First-principles data

Pt5Sc2Zn, slab cut parallel to the (100) plane, ≈8-Å-thick layer with the outermost Pt substituted by Ir, indices in the ordered crystal's lattice basis by DFT (r2SCAN) -> theoretical band gap 0.00 eV
Sc2NiPtSe7 (Imma) by HSEsol -> theoretical band gap 0.00 eV
ZnTaNO2 (I4/mcm) by r2SCAN50 -> theoretical band gap 3.94 eV
β-tellurium(VI) oxide, (10-10)-oriented surface, 4.3 Å slab by hybrid DFT (HSE06) (remark: doubtful: the cells may differ in a second way, such as a distortion that only some of them made, so their differences needn't come from the stated change) -> theoretical band gap 3.32 eV; vs measured: bulk TeO3 (R-3c): optical gap 3.1 eV (at an unstated temperature, by diffuse reflectance)
uranium monoantimonide (No. 225), (110)-oriented surface, 8.6 Å slab by PBEsol+SOC -> theoretical band gap 0.00 eV; vs measured: bulk USb (NaCl type, Fm-3m): band gap 0 eV (metallic, no gap)
Co4CuSe8 (No. 216) by hybrid DFT (HSE06) -> theoretical band gap 0.00 eV
Ag2CuInSe4 (No. 121), (100)-oriented surface, 10.7 Å slab by optB88-vdW -> theoretical band gap 0.00 eV
chalcopyrite-ordered As2GaIn, (110)-oriented surface, 10.4 Å slab by HSEsol -> theoretical band gap 1.39 eV; vs measured: Ga0.5In0.5As (alloy): band gap 0.8 eV (polycrystal, 100 K, direct, n = 5e16 to 2.5e18 cm-3, photoconductivity)
LaLu3O24W6 (No. 1) by hybrid DFT (HSE06) -> theoretical band gap 5.12 eV
Se3Sn2Sr, slab cut parallel to the (010) plane, ≈11-Å-thick layer with the outermost Se substituted by S, indices in the ordered crystal's lattice basis by hybrid DFT (HSE06) -> theoretical band gap 1.42 eV
AsPd3Se (No. 12), (001)-oriented surface, 6.4 Å slab by HSE03 -> theoretical band gap 0.00 eV
CsFr3H4O4 (No. 1) by HSE12s -> theoretical band gap 4.76 eV
CoGe4Ir2, slab cut parallel to the (110) plane, slab thickness of about 10 Å, surface indexed in the ordered cell by HSEsol -> theoretical band gap 0.00 eV
Ir4NiRh4, slab cut parallel to the (110) plane, ≈11-Å-thick layer with the outermost Ir substituted by Pt, indices in the ordered crystal's lattice basis by hybrid DFT (HSE06) -> theoretical band gap 0.00 eV
Al2MgZn2 (No. 139), (100)-oriented surface, 5.8 Å slab by HSEsol -> theoretical band gap 0.00 eV
Al2IrTi, slab cut parallel to the (100) plane, film thickness ~8 Å by hybrid DFT (HSE06) -> theoretical band gap 0.00 eV
UFe4Sn2 (P42/mnm) by DFT (r2SCAN) (remark: doubtful) -> theoretical band gap 0.00 eV
ReSe4W, 2D sheet by TASK -> theoretical band gap 0.00 eV
thallous triiodide (No. 62), (001)-oriented surface, 14.4 Å slab by HSE12 -> theoretical band gap 2.93 eV
Al2In3Sb5 (No. 119), (100)-oriented surface, 4.5 Å slab by DFT-PBEsol -> theoretical band gap 0.86 eV
Ag2PdSc3 (No. 123) by vdW-DF-C09 -> theoretical band gap 0.00 eV
GaIr2SiY (No. 129), (100)-oriented surface, 4.1 Å slab by hybrid DFT (HSE06) -> theoretical band gap 0.00 eV
Sr2Ni3RuGe4 (C222) by HSEsol -> theoretical band gap 0.00 eV
Ga2Pd9Ta (No. 139) by hybrid DFT (HSE06) -> theoretical band gap 0.00 eV